1. lanthanum nickel oxide LaNiO2 (P4/mmm, no. 123): optB88-vdW (remark: in its own antiferromagnetic order) magnetic moment per atom 0.0 μB/atom
2. FeOCl (Pmmn, no. 59): optB86b-vdW lattice parameter a 3.351 Å, b-axis length 3.661 Å, c lattice constant 7.830 Å; vs experimental value: a = 3.79 Å (on the paper's own axes)
3. orthorhombic NaBF4: vdW-DF3-opt2 ΔHf -3.1 eV atom⁻¹; vs experimental value: formation enthalpy -1844.7 kJ/mol (298 K)
4. monoclinic LaPO4: HSEsol static dielectric constant 11; vs experimental value: static permittivity 11.1 (ceramic, at microwave frequency)
5. InBr3 (C2/m): B3LYP (remark: it relaxed far from the starting structure) calculated lowest direct bandgap 4.16 eV
6. C15 V2Ta: MS2 ΔHf -0.1 eV atom⁻¹
7. B2 RhSc: MACE-MPA-0 (a learned potential that was trained on PBE), at its own relaxed structure and not DFT's cell volume per atom 17 Å³ per atom; vs experimental value: volume 16.45 Å³/atom (diffraction)
8. yttrium chloride YCl3 (C2/m, no. 12): PBEsol ΔHf -2.4 eV atom⁻¹; vs experimental value: formation enthalpy -975 kJ/mol
9. hetaerolite (Mn2ZnO4): HSE06+D3 lattice parameter a 5.675 Å, c lattice constant 9.213 Å; vs experimental value: a = 5.74, c = 9.15 Å (hetaerolite)
10. theta-Al2Cu: optB86b-vdW ΔHf -0.2 eV atom⁻¹; vs experimental value: formation enthalpy -9.75 kcal/mol (298 K)
11. enargite-type Cu3PS4: r²SCAN-L cell volume per atom 17 Å³ per atom; vs experimental value: volume 17.52 Å³/atom (diffraction)
12. siderite (FeCO3) (R-3c): PBEsol spin moment per Fe atom 3.32 μB; vs experimental value: ordered moment 5 μB (calcite type, for Fe, neutron diffraction)
13. hübnerite (WMnO4): LDA (remark: the highest of several in any direction) zone-center LO phonon frequency 769 1/cm
14. β-Ga2Se3 (Cc): PBE calculated lowest direct bandgap 1.02 eV; vs experimental value: band gap 1.98 eV (β, 300 K, electrical)
15. 2D layered perovskite Cs3Sb2I9, r2SCAN+rVV10 optimized structure: mTASK calculated E_gap 2.0 eV; vs experimental value: band gap 2.05 eV (layered perovskite)
16. YNaTe4O10 (P42/nbc, no. 133): vdW-DF3-opt2 calculated lowest direct bandgap 3.13 eV
17. pyrite FeS2 (Pa-3): PBE+D3 speed of sound for longitudinal waves 8.41 km/s, shear sound velocity 5.33 km/s, Debye temperature 743 K; vs experimental value: longitudinal speed of sound 8000 m/s (pyrite, average P-wave velocity of mineral), transverse speed of sound 5.05 km/s (pyrite), Debye temperature 645 K (from Debye-type fit to thermal expansion)
18. B2 MgLa (Pm-3m, no. 221): optB86b-vdW cell volume per atom 30 Å³ per atom; vs experimental value: volume 31.17 Å³/atom (diffraction)
19. paramelaconite (Cu4O3): revTPSS spin moment per Cu atom 0.49 μB; vs experimental value: ordered moment 0.46 μB (for Cu, on Cu²⁺, the only magnetic site, by neutron diffraction, on a natural single crystal)
20. rock-salt EuO: r2SCAN ΔHf -3.0 eV atom⁻¹; vs experimental value: formation enthalpy -587.4 kJ/mol (rock-salt, 298 K)
21. skutterudite IrSb3: optB86b-vdW lattice parameter a 9.347 Å; vs experimental value: a = 9.251 Å (skutterudite)
22. chalcopyrite AlAgTe2: PBE0 lattice parameter a 6.382 Å, c lattice constant 12.087 Å; vs experimental value: a = 6.309, c = 11.85 Å (chalcopyrite, 298 K)
23. thallium niobium sulfide Tl4Nb2S11 (P-1, no. 2): LAK lattice parameter a 8.128 Å, b-axis length 9.124 Å, c lattice constant 13.686 Å, α 71.92 degrees, β angle 88.70 degrees, interaxial angle gamma 85.74 degrees
24. body-centered tetragonal NbO2 (I41/a, no. 88): PBE0 calculated lowest direct bandgap 2.34 eV
25. Sc2Co (I4/mcm): optB86b-vdW lattice parameter a 6.233 Å, c lattice constant 5.584 Å; vs experimental value: a = 6.375, c = 5.616 Å (CuAl2 type)
26. alpha-CaSiN2, geometry: r2SCAN: HSE06 calculated lowest direct bandgap 4.75 eV; vs experimental value: optical gap 4.16 eV (orthorhombic, powder, diffuse reflection spectrum)
27. Zr2Ag (I4/mmm): r²SCAN-L ΔHf -0.1 eV atom⁻¹
28. dhcp La (P63/mmc): PBEsol spin moment per La atom 0.00 μB
29. C15 Mo2Zr (Fd-3m, no. 227): r²SCAN-L lattice parameter a 7.607 Å; vs experimental value: a = 7.6 Å (C15)
30. Ba2BiInS5 (Cmc21): vdW-DF-cx ΔHf -1.4 eV atom⁻¹
31. rock-salt ZrC (Fm-3m): rVV10 cell volume per atom 13 Å³ per atom; vs experimental value: volume 12.98 Å³/atom (298 K, diffraction)
32. YbAl2 (Fd-3m): PBE ΔHf -0.4 eV atom⁻¹